Task: estimate the GGA-PBEsol result for In3AlN4 [R3m, No. 160] (-1% (10-10) biaxial strain) (remark: doubtful: the gap is so narrow that the bands may be crossed or inverted).
Answer: computed direct gap Eg,dir 0.090 eV

Q: What does DFT-LDA give for ScPb2AsO6 [Fm-3m] (remark: doubtful: it includes the strain energy of another functional's geometry)?
A: The E_f is -1.97 eV atom⁻¹.

Task: estimate the revPBE result for MgSnTe2 [P4/mmm].
Answer: average volume per atom 30.5 Å³/atom

Task: estimate the HSEsol result for CuIn5Se8 [P-42m].
Answer: computed band gap Eg 1.02 eV
As measured, CuIn5Se8 (P-42m) has a band gap of 1.32 eV (film).

Q: What does GGA-PBEsol give for rock-salt ZrN [Fm-3m] (+3% biaxial strain in the (001) plane)?
A: The theoretical density is 7.050 g/cc, the mean nearest-neighbour distance is 2.253 angstrom, the d_min(Zr–first shell) is 2.253 angstrom, the longest Zr–X distance (X = first-shell neighbor) is 2.346 angstrom and the strain perpendicular to the (001) plane is -1.082 %.
As measured, unstrained ZrN (Fm-3m) has a density of 7.1 g/cm³ (listed as bulk density).

Q: What does GGA-PBEsol give for Li2CdSb [Fm-3m]?
A: The E_f is -0.41 eV atom⁻¹.

Task: estimate the SCAN result for HfSn3O8 [P2/m, No. 10] (remark: doubtful: it includes the strain energy of another functional's geometry).
Answer: E_f -2.37 eV atom⁻¹

Q: What does r²SCAN+D4 give for tetragonal BiOBr [P4/nmm] (+1.5% uniaxial strain along [100], other dimensions held)?
A: The electron band mass is 0.36 mₑ.

Task: estimate the GGA-PBEsol result for Cd2SeTe [R-3m, No. 166] (uniaxially strained by +1.2% along [0001]).
Answer: strain averaged over the two transverse directions -0.411 %

Task: estimate the LDA+U result for BaMn2O3 [Cmmm, No. 65].
Answer: density of states N(E) averaged over approximately EF ± 0.2 eV 0.322 states/eV per atom, DOS spin polarization near EF 6.22 % and maximum local spin moment 4.127 μB
Experiment gives BaMn2O3 (monoclinic low-temperature antiferromagnetic phase, C2/m) an ordered moment of 4.7 μB (for Mn, neutron powder diffraction).

Q: What does GGA-PBEsol give for Cd2SSe [P4/mmm, No. 123] (+2% (001) biaxial strain)?
A: The strain perpendicular to the (001) plane is -1.412 %.

Task: estimate the PBE+D3(BJ) result for TaNbW2S4Se4 [P-6m2, No. 187] (-1.6% (0001) biaxial strain).
Answer: density of states N(E) averaged over approximately EF ± 0.4 eV 0.394 states/eV per atom, strain-induced change in total energy 8.019 meV/atom and average in-plane stress (σxx + σyy)/2 (tensile > 0) -4.161 GPa

Task: estimate the GGA-PBEsol result for ZrSi2O6 [C222, No. 21] (-1.2% (001) biaxial strain).
Answer: a-axis lattice constant 5.125 angstrom, b-axis lattice constant 9.790 angstrom, unit-cell parameter c 6.099 angstrom, theoretical density 2.642 g/cc, mean nearest-neighbour distance 1.656 angstrom and d_min(O–first shell) 1.617 angstrom

Task: estimate the PBEsol0 result for Ba2ZrTiO6 [P4/mmm] (+2% uniaxial strain along [001]).
Answer: computed band gap Eg 3.95 eV
Experiment gives unstrained Ba2ZrTiO6 (alloy, Pm-3m) a band gap of 3.3 eV (diffuse reflectance).

Q: What does GGA-PBE give for L10 IrMn (-1.2% (110) biaxial strain)?
A: The density of states N(E) averaged over approximately EF ± 0.4 eV is 1.014 states/eV per atom, the maximum local spin moment is 2.296 μB, the strain-induced change in total energy is 5.437 meV/atom and the average in-plane stress (σxx + σyy)/2 (tensile > 0) is -5.596 GPa.

Q: What does GW (G0W0@PBE) give for LiOH [P4/nmm, No. 129] (uniaxially strained by -1.5% along [100])?
A: The computed band gap Eg is 7.51 eV.